| formula | space group | case | measured | method | remark | result |
|---|---|---|---|---|---|---|
| O3-CoNaO2 | R-3m, rhombohedral | at 7.5 GPa | CoNaO2 (R-3m) at ambient pressure: highest zone-centre phonon = 586 cm⁻¹ (powder, Raman scattering) | DFT-PBEsol | without LO-TO splitting | maximum zone-center phonon frequency (no LO-TO splitting) 603 cm-1 |
| Al2RhRu | P4/mmm, tetragonal | 2 + 2 superlattice | - | DFT-PBEsol | - | e-ph resistivity at 300 K (I ∥ ab) 8.099 μΩ cm; ρ_c (phonon-limited, 300 K) 10.81 μΩ cm; λ_ep 0.253; electron mean free path (EMFP) at 300 K 15.35 nm |
| ZrTe | P-6m2 | +2.4% uniaxial strain along [0001] | unstrained ZrTe (P-6m2): volume = 23.68 Å³/atom (diffraction) | DFT-PBEsol | - | cell volume per atom 23.4 A^3/atom |
| zincblende AsGa | - | - | shear modulus = 46.6 GPa, Young's modulus = 116 GPa, C11 = 118.1 GPa, C12 = 53.72 GPa (β-ZnS type, single crystal, 298 K), C44 = 59 GPa (zincblende), Poisson's ratio = 0.25 | PET-OMAD-S (machine-learned potential) | - | Hill-averaged shear modulus G_H 37.52 GPa; isotropic Young's modulus in the Voigt–Reuss–Hill (VRH) scheme 94.08 GPa; elastic constant C11 97.14 GPa; elastic constant C12 46.93 GPa; elastic constant C44 49.12 GPa; Poisson's ratio from the Hill-averaged bulk and shear moduli 0.254 |
| wurtzite AlN | - | +1% biaxial strain in the (0001) plane | - | DFT-PBEsol | - | strain component in the direction normal to (0001) -0.611 % |
| NRuZr | P4/nmm, tetragonal | - | - | HSEsol | - | largest local spin magnetic moment μ_spin 0.530 μB |
| CaSi2 | I4/mmm, tetragonal | - | CaSi2 (R-3m): formation enthalpy = -151.04 kJ/mol | DFT-PBEsol | - | formation energy from the elements 0.04 eV/atom |
| GaAlO3 | R3m | +1% biaxial strain in the (0001) plane, other dimensions held | GaAlO3 (alloy, R-3c): band gap = 6.45 eV (film, XPS energy-loss onset) | HSE06@PBE | - | calculated minimum direct band gap 3.501 eV |
| fluorite-type Al2Pt | - | - | - | DFT-PBEsol | - | electronic density of states near the Fermi level (within about 0.2 eV) 0.392 states/eV per atom; mean magnitude of the group velocity on the Fermi surface 9.924 10⁵ m/s; Hill-averaged shear modulus G_H 41.78 GPa; isotropic Young's modulus in the Voigt–Reuss–Hill (VRH) scheme 114.0 GPa; elastic constant C11 186.8 GPa; elastic constant C12 116.0 GPa |
| α-MoB2 | P6/mmm | on the lattice of NbB2 | unstrained MoB2 (phase not stated): Young's modulus = 569 GPa | rev-vdW-DF2 | - | electronic density of states near the Fermi level (within about 0.2 eV) 0.539 states/eV per atom; mean magnitude of the group velocity on the Fermi surface 6.049 10⁵ m/s; Hill-averaged shear modulus G_H 128.7 GPa; isotropic Young's modulus in the Voigt–Reuss–Hill (VRH) scheme 327.9 GPa; elastic constant C11 472.0 GPa; elastic constant C12 99.52 GPa |
| CaSn2Sb2 | P-3m1 | - | - | DFT-PBE | - | formation energy from the elements -0.22 eV/atom |
| AuCd-type MoPt | - | - | - | PET-OMAD-S (machine-learned potential) | without LO-TO splitting | maximum zone-center phonon frequency (no LO-TO splitting) 221 cm-1 |
| sphalerite SeZn | - | - | volume = 22.76 Å³/atom (diffraction) | Stillinger-Weber (force field) | - | cell volume per atom 22.8 A^3/atom |
| cubic Laves phase Ir2La | - | - | - | PET-OMAD-S (machine-learned potential) | without LO-TO splitting | maximum zone-center phonon frequency (no LO-TO splitting) 183 cm-1 |
| fcc Sr | - | - | volume = 56.32 Å³/atom (diffraction) | DFT-r2SCAN | - | cell volume per atom 56.8 A^3/atom |
| C3Nb2W2 | I4/mmm, tetragonal | - | - | DFT-PBEsol | without LO-TO splitting | maximum zone-center phonon frequency (no LO-TO splitting) 722 cm-1 |
| Zr2HfN3 | P-3m1 | - | - | DFT-PBEsol | - | bulk modulus B 273 GPa |
| BN | F-43m | - | band gap = 6.36 eV (cubic) | DFT-PBEsol | - | calculated energy band gap 4.29 eV |
| Al2IrNb | P4/mmm, tetragonal | - | - | PET-MAD-S 1.6 (machine-learned potential) | - | formation energy from the elements -0.58 eV/atom |
| face-centered cubic Al | - | -0.8% biaxial strain in the (111) plane | unstrained Al (Fm-3m): plasma energy = 12.5 eV (298 K, intraband Drude strength, optical), plasma energy = 14.98 eV, plasma energy = 15.3 eV (Drude fit to optical data), product of resistivity and mean free path = 7.6 10⁻¹⁶ Ω m² (single crystal, by Fuchs' model, residual resistivity against thickness) | DFT (LDA) | - | electronic density of states near the Fermi level (within about 0.2 eV) 0.383 states/eV per atom; mean magnitude of the group velocity on the Fermi surface 15.01 10⁵ m/s; orientationally averaged unscreened plasma frequency 12.53 eV; unscreened plasma energy in the basal plane 12.43 eV; intraband plasma frequency ω_p (E ∥ c) 12.71 eV; product of resistivity and electron mean free path, averaged over directions 4.965 10⁻¹⁶ Ω m² |
| O3-NaO2Sc | - | - | volume = 11.77 Å³/atom (diffraction) | PET-OMAD-S (machine-learned potential) | - | cell volume per atom 11.6 A^3/atom |
| AgCuAl2 | Pmm2 | - | - | DFT-PBEsol | - | lowest ω_opt(Γ) (< 0 if imaginary) 92.85 cm-1; λ_ep 0.295; electron mean free path (EMFP) at 300 K 17.03 nm |
| TiAgGa2 | P-6m2 | - | - | PET-OMat-S (machine-learned potential) | - | lowest ω_opt(Γ) (< 0 if imaginary) 78.23 cm-1 |
| ILiSe3 | P6_3, hexagonal | - | - | DFT-PBEsol | - | average electron effective mass 0.60 m₀ |